{"formula": "Pb2Cs2Br3Cl3", "sg": "Cm", "xc": "PET-OMat-S (machine-learned potential)", "K_0 [GPa]": 15}
{"formula": "Ba2ZrTiO6", "sg": "Fm-3m", "xc": "MACE-MPA-0 (machine-learned potential)", "E_f [eV atom⁻¹]": -3.3}
{"formula": "monoclinic AlNbO4", "sg": "C2/m", "case": "-1% biaxial strain in the (001) plane", "xc": "PET-MAD-S 1.6+D3(BJ) (machine-learned potential)", "strain energy [meV per atom]": 2.936, "average in-plane stress (σ_xx + σ_yy)/2 (tensile > 0) [GPa]": -4.087}
{"formula": "Be4HgSTe4", "sg": "R3m", "xc": "DFT-HSE06", "average volume per atom [Å³/atom]": 23}
{"formula": "rock-salt ZnO", "xc": "r2SCAN+D4", "calculated lowest direct bandgap [eV]": 3.086, "measured": "ZnO (P63mc): band gap 3.2 eV (bulk)"}
{"formula": "ZrScP2", "sg": "I4_1/amd", "xc": "r2SCAN+SOC", "average volume per atom [Å³/atom]": 19}
{"formula": "ZnYGaSe2STe", "sg": "P1", "xc": "DFT-HSE06", "calculated VBM–CBM gap [eV]": 2.1}
{"formula": "chalcopyrite GaCuTe2", "xc": "HSE12", "calculated VBM–CBM gap [eV]": 1.6, "measured": "band gap 1.24 eV (at about 300 K)"}
{"formula": "ZnSrC2O6", "sg": "R-3", "case": "+1.5% isotropic strain within the (10-10) plane", "xc": "r2SCAN+D3(BJ)", "average volume per atom [Å³/atom]": 12}
{"formula": "Hf2N", "sg": "P-3m1", "xc": "DFT-HSE06", "average volume per atom [Å³/atom]": 16}
{"formula": "NiIrTa", "sg": "P6_3/mmc", "xc": "DFT-HSE06", "lowest Γ-point phonon frequency excluding acoustic modes (imaginary reported as negative) [cm^-1]": 62.83}
{"formula": "Hf2WAu", "sg": "P4/mmm", "xc": "HSE12s", "Debye temperature derived from elastic moduli [K]": 228.8}
{"formula": "HgBe2SSe2", "sg": "Cmc2_1", "xc": "vdW-DF3-opt2", "hole conductivity effective mass (directional harmonic mean) [m₀]": 0.409}
{"formula": "Al2GaNP2", "sg": "P3m1", "case": "+1% isotropic strain within the (0001) plane", "xc": "DFT-HSE06", "strain energy [meV per atom]": 1.732, "average in-plane stress (σ_xx + σ_yy)/2 (tensile > 0) [GPa]": 1.918}
{"formula": "AgCl", "sg": "P6_3/mmc", "xc": "HISS", "calculated lowest direct bandgap [eV]": 3.671, "measured": "AgCl (phase not stated): smallest direct gap 5.46 eV (4.2 K, exciton peak plus binding energy, optical absorption)"}
{"formula": "CuIr2La2", "sg": "Immm", "xc": "SCAN", "DOS within ~0.2 eV of E_F [states/eV per atom]": 0.554}
{"formula": "Bi3Ca6IBr2", "sg": "C2/m", "xc": "DFT-HSE06", "calculated VBM–CBM gap [eV]": 1.3}
{"formula": "RuSrCs2O6", "sg": "Fm-3m", "xc": "DFT-r2SCAN", "lowest Γ-point phonon frequency excluding acoustic modes (imaginary reported as negative) [cm^-1]": 84.79}
{"formula": "Bi2InSr", "sg": "C2/m", "xc": "DFT-PBEsol", "average volume per atom [Å³/atom]": 30}
{"formula": "AgTi2Zr", "sg": "P4/mmm", "xc": "r2SCAN+rVV10", "DOS within ~0.2 eV of E_F [states/eV per atom]": 0.904, "⟨v_F⟩ [10⁵ m/s]": 2.319, "direction-averaged Drude plasma frequency [eV]": 3.085, "basal-plane Drude plasma energy ħω_p [eV]": 3.208, "Drude plasma energy ħω_p along the c axis [eV]": 2.825, "direction-averaged ρλ [10⁻¹⁶ Ω m²]": 15.96}
{"formula": "Ba2RuAlO6", "sg": "Fm-3m", "case": "+1.5% shear strain between [110] and [001]", "xc": "DFT-PBEsol", "remark": "not the ground state", "lowest Γ-point phonon frequency excluding acoustic modes (imaginary reported as negative) [cm^-1]": 133.8}
{"formula": "AlZn2", "sg": "I4/mmm", "xc": "DFT-PBEsol", "lowest Γ-point phonon frequency excluding acoustic modes (imaginary reported as negative) [cm^-1]": 111.2}
{"formula": "AlInSc2N4", "sg": "C2/m", "xc": "DFT-PBEsol", "remark": "without LO-TO splitting", "highest-frequency Γ mode without LO–TO splitting [cm^-1]": 649}
{"formula": "VB4", "sg": "C2/m", "xc": "GAM", "average volume per atom [Å³/atom]": 7}